How well do first-principles methods describe KZn2BO3Br2 (R32)?

### Lattice constant c
| source | value | notes |
|---|---|---|
| r2SCAN | 28.36 Å | calculated |
| HSE06 | 28.75 Å | calculated |
| measured | 28.199 Å | 293 K, X-ray diffraction |

### Lattice constant a
| source | value | notes |
|---|---|---|
| HSE06 | 4.976 Å | calculated |
| r2SCAN | 4.967 Å | calculated |
| measured | 4.962 Å | 293 K, X-ray diffraction |

### Band gap
| source | value | notes |
|---|---|---|
| HSE06 | 5.41 eV | calculated |
| DSH | 7.55 eV | calculated |
| TASK | 5.92 eV | calculated |
| MS1 | 4.17 eV | calculated |
| evGW0 | 7.21 eV | calculated |
| r2SCAN | 4.30 eV | calculated |
| PBEsol+U | 3.98 eV | calculated |
| r2SCAN+D3(BJ) | 4.31 eV | calculated |
| PBEsol | 3.74 eV | calculated |
| measured | 5.93 eV | optical gap, UV absorption |
| measured | 6.01 eV | optical gap, UV absorption edge |